First-principles data

- Cu₂Al₃ [P3̄m1]: r²SCAN volume per atom 14.5 Å3/atom
- LiZnP [P4̄m2]: r²SCAN volume per atom 16.2 Å3/atom; vs measured: LiZnP (F-43m): volume = 16.08 Å³/atom (diffraction)
- RbSc₅Te₈ [C2/m]: r2SCAN+rVV10 volume per atom 31.4 Å3/atom
- LaIr₂Ge₂ [I4/mmm]: r²SCAN volume per atom 18.8 Å3/atom
- Sr₂(NO₃)(OH)₃ [P6̄2m]: r²SCAN volume per atom 11.2 Å3/atom; vs measured: volume = 11.20 Å³/atom (293 K, diffraction)
- Pb₂Fe(CN)₆ [P3̄]: r2SCAN+rVV10 volume per atom 15.4 Å3/atom
- MgHfN2 [I41/amd]: r²SCAN volume per atom 11.2 Å3/atom
- HoMo₆Se₈ [R3̄]: r2SCAN+rVV10 volume per atom 20.1 Å3/atom
- BaPdAg₃ [I4mm]: r²SCAN volume per atom 23.3 Å3/atom
- LiMgTcSi [P4/nmm]: r²SCAN volume per atom 14.3 Å3/atom
- Ba₂NF [I4₁/amd]: r2SCAN+rVV10 volume per atom 22.7 Å3/atom
- MgZn3O4 [Pm-3m]: r²SCAN volume per atom 9.6 Å3/atom